First-principles data

1. rhombohedral MoS2, nanosheet, 4 layers: HSE (remark: doubtful: the step to a band edge, which was taken from another method's bands, may not hold here) computed minimum direct band gap 2.157 eV
2. (111) Ge-I surface, 6.7 Å film, hydrogen-capped: GGA-PBE computed minimum direct band gap 0.564 eV
3. rh-In2O3: PBE+D3(BJ) computed minimum direct band gap 1.299 eV [measured: In2O3 (Ia-3): optical gap 3.75 eV (direct, undoped)]
4. α-GeSe [Pnma], sheet, 2 layers: LDA computed minimum direct band gap 0.948 eV [measured: GeSe (Pnma): smallest direct gap 1.52 eV (nanostructure, 4 layers, diffuse reflectance)]
5. (11-20) RbLiO surface [P6_3/mmc, hexagonal], 5.1 Å film: HSE06@PBE computed minimum direct band gap 2.666 eV
6. Hf3S4Se2 [C2/m], sheet, 1 layer: LDA computed minimum direct band gap 0.734 eV
7. chalcopyrite MgSiN2 [I-42d], (110) surface, 6.5 Å film: HSE06@PBE computed minimum direct band gap 3.891 eV [measured: MgSiN2 (Pna21): smallest direct gap 6.35 eV (film, optical transmittance)]
8. (11-20) YScAlN3 surface [P3m1, trigonal], 6.4 Å film: r²SCAN computed minimum direct band gap 1.758 eV
9. In3GaSe4 [Pm], sheet, 2 layers: PBE+D3(BJ) computed minimum direct band gap 1.099 eV
10. Li2GeO3 [Cmc21], (100) surface, 14.4 Å film: GGA-PBEsol computed minimum direct band gap 3.771 eV [measured: bulk Li2GeO3 (Cmc21): optical gap 6.0 eV]
11. (0001) hexagonal diamond Si surface [P6_3/mmc, hexagonal], 15.9 Å film, hydrogen-capped: WC computed minimum direct band gap 1.126 eV [measured: bulk Si (phase not stated): smallest direct gap 3.4 eV (4 K)]
12. (010) SnSiO4 surface [Cmmm, orthorhombic], 9.7 Å film: HSE computed minimum direct band gap 3.015 eV
13. CdI2-type HfS2: HSE computed minimum direct band gap 2.687 eV
14. Sn3SSeTe [P3m1]: HSE computed minimum direct band gap 0.377 eV
15. 4H-SnS2, nanosheet, 2 layers: HSE computed minimum direct band gap 2.595 eV [measured: bulk SnS2 (CdI2 type (C6), P-3m1): smallest direct gap 2.88 eV (direct transition, optical absorption)]
16. GeAsSe [Pnna, orthorhombic], nanosheet, 1 layer: PBEsol+D3(BJ) computed minimum direct band gap 1.948 eV
17. In2Te5 [Cmc2_1, orthorhombic], nanosheet, 1 layer: HSE06@PBE computed minimum direct band gap 1.860 eV
18. (010) HfSnO4 surface [Cmmm, orthorhombic], 13.8 Å film: HSE computed minimum direct band gap 3.390 eV
19. cubic InN: HSE computed minimum direct band gap 0.539 eV [measured: band gap 0.61 eV (zincblende, direct)]
20. tetragonal GeO2: LDA computed minimum direct band gap 1.866 eV [measured: band gap 4.68 eV (rutile)]
21. (11-20) Mg2STe surface [P3m1, trigonal], 4.3 Å film: GGA-PBEsol computed minimum direct band gap 2.604 eV
22. HfO2 [P42/nmc]: LAK computed minimum direct band gap 5.524 eV [measured: HfO2 (monoclinic, P21/c): smallest direct gap 5.61 eV (powder, 300 K, diffuse reflectance)]
23. LiScO2 [P4_12_12, tetragonal]: HSE computed minimum direct band gap 5.761 eV
24. Bi2Sb2S3Te3 [Cm, monoclinic], nanosheet, 2 layers: HSE computed minimum direct band gap 0.806 eV
25. HfZrO4 [P21], (001) surface, 10.5 Å film: GGA-PBE computed minimum direct band gap 2.209 eV
26. iridarsenite (IrAs2), (010) surface, 6.1 Å film: GGA-PBEsol computed minimum direct band gap 0.575 eV
27. (10-10) SnGe surface [P6_3mc, hexagonal], 3.7 Å film, hydrogen-capped: r²SCAN computed minimum direct band gap 1.575 eV
28. (110) MgTa2O6 surface [Pmn2_1, orthorhombic], 8.9 Å film: HSE06@PBE computed minimum direct band gap 4.954 eV [measured: MgTa2O6 (P42/mnm): optical gap 4.28 eV (at an unstated temperature, from the absorption edge in transmission, on a single crystal)]
29. (11-20) RbAsF6 surface [R-3, rhombohedral], 11.4 Å film: HSE06@PBE computed minimum direct band gap 8.084 eV
30. (110) chalcopyrite AgGaSe2 surface [I-42d, tetragonal], 4.2 Å film: PBEsol+D3 computed minimum direct band gap 2.474 eV [measured: bulk AgGaSe2 (chalcopyrite, I-42d): band gap 1.8 eV (298 K)]
31. (110) SnSe2 surface [I-42d, tetragonal], 8.2 Å film: GGA-PBEsol computed minimum direct band gap 1.129 eV [measured: bulk SnSe2 (CdI2 type (C6), P-3m1): smallest direct gap 1.62 eV (direct transition, optical absorption)]
32. ZrO2 [P42/nmc]: PBE0@PBE computed minimum direct band gap 6.915 eV [measured: ZrO2 (tetragonal, P42/nmc): smallest direct gap 5.87 eV (film, nanostructure, 5 nm layers in Al2O3 nanolaminate, Al2O3 absorption subtracted, optical transmission and reflection)]